Computed values

tetragonal RuIrNi2Si8 (space group P4/mmm, No. 123) was studied in mBEEF, where its atomic volume equals 13.8 Å3/atom.
Experimentally, unstrained WC (P-6m2) has a volume of 10.32 Å³/atom (diffraction). Within GGA-PBEsol, alpha-WC ((11-20) in-plane biaxial strain of -1.5%) is found to have an atomic volume of 10.1 Å3/atom.
In the lab, CdSe (P63mc) shows a volume of 28.05 Å³/atom (diffraction). Within HSE06, hexagonal CdSe is found to have an atomic volume of 29.0 Å3/atom.
Experimentally, unstrained IrSn (P63/mmc) has a volume of 19.05 Å³/atom (diffraction). Within optB88-vdW, NiAs-type IrSn (space group P63/mmc) (+1% biaxial strain in the (11-20) plane) is found to have an atomic volume of 20.1 Å3/atom.